DFT results

FeCo3Ge (Cmcm)
functional: DFT-r2SCAN
volume: 11.5 Å³ per atom

BaSbSe2F (P2_1/c, monoclinic)
functional: SevenNet-0+D3(BJ) (machine-learned potential)
volume: 26.5 Å³ per atom
expt.: BaSbSe2F (P-1): volume = 26.88 Å³/atom (293 K, diffraction)

Sn2HgO2Cl2 (C2/m, monoclinic)
functional: MACE-MPA-0 (machine-learned potential)
volume: 23.3 Å³ per atom

FeIn2S4 (I-42m, tetragonal)
functional: PET-OMat-S (machine-learned potential)
volume: 25.0 Å³ per atom

K2CaBr4 (C2/m)
functional: DFT-PBEsol
volume: 32.7 Å³ per atom

Mg2CuAl (P4mm, tetragonal)
functional: MACE-MPA-0 (machine-learned potential)
volume: 17.6 Å³ per atom

BaBi2F12 (P-1, triclinic)
functional: r2SCAN+D3(BJ)
volume: 14.6 Å³ per atom

Hf2VGe2 (P4/mbm)
functional: mBEEF
volume: 16.7 Å³ per atom

SrPtIn4 (Cmcm)
functional: DFT-r2SCAN
volume: 24.6 Å³ per atom

CaRhGa3 (I4mm)
functional: PET-OMat-S (machine-learned potential)
volume: 19.8 Å³ per atom

NiZr (I4/mmm, tetragonal)
functional: DFT-PBEsol
volume: 15.8 Å³ per atom
expt.: NiZr (Cmcm): volume = 16.65 Å³/atom (diffraction)

CsRbK4O2Cl2 (P4/m, tetragonal)
functional: r2SCAN-L
volume: 28.5 Å³ per atom